{"formula": "WMoS4", "case": "sheet, on the lattice of WMoSe4", "xc": "PBEsol", "VBM depth below vacuum [eV]": 5.63}
{"formula": "K2NiTe2O6", "sg": "R-3m, #166", "xc": "r²SCAN", "maximum local spin moment [μB]": 1.690}
{"formula": "LaLuAl2O6", "sg": "R3", "case": "+1% biaxial strain in the (0001) plane", "xc": "LAK", "harmonic mean of the directional hole effective masses [mₑ]": 1.032}
{"formula": "GeSi5N8", "sg": "I-4", "case": "+1.5% uniaxial strain along [110], other dimensions held", "xc": "LDA", "remark": "doubtful", "harmonic mean of the directional hole effective masses [mₑ]": 1.259}
{"formula": "Cd3In2GeO8", "sg": "Cm, #8", "case": "uniaxial [100] strain of -1%", "xc": "MACE-MPA-0 (machine-learned potential)", "strain-induced change in total energy [meV/atom]": 0.613, "uniaxial normal stress (compression negative) [GPa]": -1.377}
{"formula": "Nb4CN3", "sg": "Cmmm, #65", "case": "+4.5% [001]/[100] shear strain", "xc": "MACE-MPA-0 (machine-learned potential)", "strain-induced change in total energy [meV/atom]": 6.429, "shear stress [GPa]": 5.275}
{"formula": "Pb2SnO4 (lead orthostannate)", "sg": "P42/mbc, #135", "case": "pressurized to 6 GPa", "xc": "PBE", "relative volume change [%]": -9.372}
{"formula": "graphite (carbon)", "sg": "P63/mmc, #194", "xc": "r2SCAN+rVV10", "min. optical phonon freq. at Γ (imag. as negative) [1/cm]": 46.52}
{"formula": "Ba2OTe", "sg": "R-3m", "case": "+0.75% biaxial strain in the (11-20) plane", "xc": "HSE06@PBE", "calculated band-gap energy [eV]": 1.65, "lab value": "Ba2OTe (P4/nmm): optical gap 2.93 eV (for light polarised perpendicular to c, at an unstated temperature, by optical absorption, on a thin flake of a single crystal)"}
{"formula": "InPbSe", "sg": "R-3m, #166", "case": "lattice parameters set to InPbTe values", "xc": "LDA", "electronic DOS in a window of about ±0.2 eV centered on the Fermi energy [states/eV per atom]": 0.140}
{"formula": "Ru5GeSi2", "sg": "P2/m, #10", "case": "biaxial ε∥ = -3%, (100) plane", "xc": "PBE", "length of lattice vector a [Å]": 5.577, "cell parameter along the b axis [Å]": 3.949, "lattice constant c [Å]": 9.629, "theoretical density [g/cc]": 9.929, "mean distance to the closest neighbouring atom [Å]": 2.399, "shortest center-to-vertex distance in the Ru coordination polyhedron [Å]": 2.320}
{"formula": "CdZnGe", "sg": "P-6m2, #187", "case": "pressurized to 8 GPa", "xc": "PBE", "electronic DOS in a window of about ±0.2 eV centered on the Fermi energy [states/eV per atom]": 0.376}
{"formula": "La2RuAlO6", "sg": "R-3", "xc": "SevenNet-l3i5 (machine-learned potential)", "formation energy [eV/atom]": -2.68}
{"formula": "cinnabar-type CdTe", "sg": "P3221", "xc": "HSE06", "calculated band-gap energy [eV]": 0.79, "lab value": "CdTe (F-43m): band gap 1.56 eV (bulk)"}
{"formula": "Co2Ni2GeSi3", "sg": "Pm", "case": "-4.5% biaxial strain in the (100) plane, other dimensions held", "xc": "PBEsol", "mean distance to the closest neighbouring atom [Å]": 2.221, "shortest center-to-vertex distance in the Si coordination polyhedron [Å]": 2.196, "longest Si–X distance (X = first-shell neighbor) [Å]": 2.590}
{"formula": "ZrSnS4", "sg": "P-4m2", "xc": "PBE", "average volume per atom [Å3/atom]": 22.4}